DFT results

* Pt4CuAgGa2 (Cmmm): DFT-PBEsol atomic volume 14.4 Å³ per atom
* Zr3Au (P4/mmm): EAM (force field) (remark: doubtful: it relaxed to a cell whose proportions differ from the given one's by over 8%) atomic volume 22.5 Å³ per atom [experimental value: Zr3Au (Pm-3n): volume 20.64 Å³/atom (diffraction)]
* Cd5S3Se2 (Imm2): DFT-HSE06 atomic volume 26.8 Å³ per atom
* inverse Heusler Mn2CoGa (F-43m): PET-OMat-S (machine-learned potential) atomic volume 12.0 Å³ per atom
* Cd2HgZn2S5 (Cm): DFT-PBEsol atomic volume 22.4 Å³ per atom
* Sc2Sb2Se3S3 (Pm): HSE06+D3 atomic volume 25.1 Å³ per atom
* Mn2Pd3AgAu5 (Cm): PET-OMat-S (machine-learned potential) atomic volume 16.6 Å³ per atom
* Nb2RhAl3 (P63/mmc): r²SCAN+SOC atomic volume 15.4 Å³ per atom
* VOBr2 (Immm): rVV10 atomic volume 21.2 Å³ per atom
* Ba3ScO (Pm-3m): DFT-PBEsol atomic volume 33.0 Å³ per atom
* BiInS3 (Cm): rVV10 atomic volume 24.9 Å³ per atom
* Mg4ZnHg3F8 (R-3m): DFT-PBEsol atomic volume 17.3 Å³ per atom
* MgCd4Se2Te3 (R3m): PET-MAD-S 1.6 (machine-learned potential) atomic volume 32.3 Å³ per atom
* MgCd2Se2Te (P3m1): PET-OMAD-S (machine-learned potential) atomic volume 29.4 Å³ per atom
* VZn5Pt3 (Imm2): DFT-PBEsol atomic volume 13.9 Å³ per atom
* NiAu4Ag (P4/mmm): EAM (force field) atomic volume 16.0 Å³ per atom
* KN3 (potassium azide) (R-3m): PET-OMat-S (machine-learned potential) atomic volume 21.3 Å³ per atom [experimental value: KN3 (I4/mcm): volume 16.62 Å³/atom (diffraction)]
* AgIn (P21/m): DFT-PBEsol atomic volume 20.3 Å³ per atom
* SbSe2 (C2/m): HSE06+D3 atomic volume 27.5 Å³ per atom
* chalcopyrite CdSnSb2: MACE-MPA-0 (machine-learned potential) atomic volume 35.9 Å³ per atom
* Hf2TiSiC4 (P3m1): DFT-r2SCAN atomic volume 13.8 Å³ per atom
* Ag2Zn2InGa (Pm): DFT-PBEsol atomic volume 17.2 Å³ per atom
* V2MoMn (Pmma): DFT-r2SCAN atomic volume 13.0 Å³ per atom
* Ti4NiZn (P4/mmm): SG4 atomic volume 14.9 Å³ per atom
* Rh2Pt3 (I4/mmm): PET-OMat-S (machine-learned potential) atomic volume 15.0 Å³ per atom
* RuIr2Cu2Al4 (I-4m2): DFT-PBEsol atomic volume 15.6 Å³ per atom
* Ru2Rh (P-3m1): CHGNet 0.3.0 (machine-learned potential) atomic volume 14.0 Å³ per atom
* Ti2TaNbCo4Al4 (Cm): DFT-r2SCAN atomic volume 13.8 Å³ per atom
* Mn2Co2SiGe (P-6m2): SevenNet-0 (machine-learned potential) atomic volume 11.9 Å³ per atom
* ZrTiMoO6 (P1): DFT-PBEsol atomic volume 10.5 Å³ per atom
* MnPd4Al5 (P4/mmm): DFT-r2SCAN atomic volume 14.2 Å³ per atom
* RhTeBr (R3m): LDA+U atomic volume 23.9 Å³ per atom